DFT results

DFT-PBE run on rhombohedral ordered In0.8Al0.2P [R3m], -3% (0001) biaxial strain finished: strain energy = 20.90 meV per atom, mean in-plane stress σ_∥ (positive = tensile) = -4.508 GPa
DFT-PBE run on CrTiZrN3 [P3m1] finished: atomic volume = 10.2 A^3/atom
DFT-PBE run on trigonal ScAlP2 [P3m1], at 2 gigapascals finished: computed direct gap E_g,dir = 1.779 eV
DFT-PBE run on SnCd2Se3 [I4/mmm] finished: atomic volume = 25.0 A^3/atom
PBE+D4 run on Zn6GaAl3O12 [Cm] finished: orientationally averaged effective hole mass (harmonic average) = 1.173 m_e
GFN1-xTB (tight binding) run on GeSi5 [C2/m], -1.5% uniaxial strain along [001] finished: strain energy = 2.379 meV per atom, uniaxial normal stress (compression negative) = -2.285 GPa
rev-vdW-DF2 run on trigonal CdGeSb2Se5 [P3m1], -0.5% (0001) biaxial strain finished: atomic volume = 25.2 A^3/atom
MACE-MPA-0 (machine-learned potential) run on hexagonal InScO2 [P63/mmc] finished: elastic stiffness constant C44 = 29.81 GPa
DFT (LDA) run on rhombohedral MnSnTi2O6 [R3] finished: magnetization M = 0.50 μ_B/atom
DFT-PBEsol run on orthorhombic ordered Ni2Ge0.5Si0.5 [Pmn21] finished: lattice parameter a = 3.732 angstrom, lattice constant b = 5.007 angstrom, c = 7.094 angstrom, theoretical density = 8.405 g/cm³, mean NN distance = 2.323 angstrom
DFT-PBE run on monoclinic MnFe4Pt2Ni3 [Pm] finished: D(E) averaged from about 0.2 eV below to about 0.2 eV above E_F = 0.702 states/eV per atom, DOS spin polarization near E_F = -41.81 %, maximum site-projected spin moment = 3.352 μ_B
SevenNet-0 (machine-learned potential) run on Ag4CuNiIn2 [Pmm2] finished: atomic volume = 17.1 A^3/atom
DFT (LDA) run on orthorhombic Hf2ZrNbO8 [Pmm2], uniaxial [100] strain of -1.5% (remark: doubtful) finished: D(E) averaged from about 0.4 eV below to about 0.4 eV above E_F = 0.259 states/eV per atom
DFT-PBEsol run on monoclinic Mg5HgSTe5 [Cm] finished: theoretical density = 4.361 g/cm³, mean NN distance = 2.681 angstrom, lattice parameter a = 16.47 angstrom, lattice constant b = 4.482 angstrom, c = 10.61 angstrom, lattice angle β of the conventional cell = 105.3 degrees
DFT-PBE run on rhombohedral lanthanum orthoferrite [R-3c], relaxed from R3c finished: magnetization M = 0.64 μ_B/atom; vs experiment: LaFeO3 (orthorhombic perovskite, Pnma): saturation moment per atom 0.0088 μB (single crystal, in a saturating field, weak ferromagnetic moment of canted antiferromagnet)
WC run on hexagonal Y2InP3 [P-6m2] finished: D(E) averaged from about 0.2 eV below to about 0.2 eV above E_F = 0.208 states/eV per atom
DFT-PBEsol run on Ga2PC2 [I4/mmm] finished: theoretical density = 5.646 g/cm³, mean NN distance = 1.966 angstrom, lattice parameter a = 3.044 angstrom, c = 12.34 angstrom, average nearest-neighbor distance at the 2-coordinate P site = 1.835 angstrom
PET-OMat-S (machine-learned potential) run on Ta2SiGe [Pmmm] finished: formation enthalpy = -0.11 eV atom⁻¹
PET-OMAD-S (machine-learned potential) run on monoclinic YSc2Al3N6 [C2/m], +1% (001) biaxial strain finished: atomic volume = 10.6 A^3/atom
MACE-MPA-0 (machine-learned potential) run on monoclinic Zn3Sb2O8 [C2/c] finished: lowest Γ-point phonon frequency excluding acoustic modes (imaginary reported as negative) = 34.25 cm^-1
DFT-PBEsol run on hexagonal ThNi2H2 [P6/mmm] finished: lowest Γ-point phonon frequency excluding acoustic modes (imaginary reported as negative) = 112.6 cm^-1
HSE06@PBE run on LaLuTa2O8 [C2] finished: computed band gap E_g = 5.86 eV
MACE-MPA-0 (machine-learned potential) run on monoclinic TiVO4 [Cm], +2.4% (010) biaxial strain finished: strain energy = 9.740 meV per atom, mean in-plane stress σ_∥ (positive = tensile) = 5.146 GPa
AM05 run on cristobalite-like boron phosphate, +2.25% (001) biaxial strain finished: strain energy = 1.801 meV per atom, mean in-plane stress σ_∥ (positive = tensile) = 1.872 GPa
DFT-HSE06 run on CrCl3, sheet, +2% biaxial strain in its plane finished: computed band gap E_g = 4.02 eV
MACE-MPA-0 (machine-learned potential) run on rhombohedral MnBi2Se4 (remark: doubtful: it includes the strain energy of another functional's geometry) finished: formation enthalpy = -0.40 eV atom⁻¹
DFT-PBEsol run on orthorhombic MgAl2ZrO6 [Imm2] finished: atomic volume = 9.5 A^3/atom
DFT-r2SCAN run on orthorhombic WRu3O8 [Cmmm] finished: D(E) averaged from about 0.4 eV below to about 0.4 eV above E_F = 0.469 states/eV per atom
HSE06@PBE run on monoclinic hafnia [P21/c] finished: computed band gap E_g = 5.94 eV; vs experiment: band gap 5.9 eV
EAM (force field) run on gamma-CuTi-type TiAg, uniaxial ε_[100] = +1.5%, ε_⊥ = 0 finished: lowest Γ-point phonon frequency excluding acoustic modes (imaginary reported as negative) = 80.56 cm^-1
PET-OMAD-S (machine-learned potential) run on Pb2GeS2Se [P3m1] finished: elastic stiffness constant C44 = 11.32 GPa
PET-OMat-S (machine-learned potential) run on orthorhombic ordered Sn0.5Si0.5O2 [Cmmm] finished: atomic volume = 10.2 A^3/atom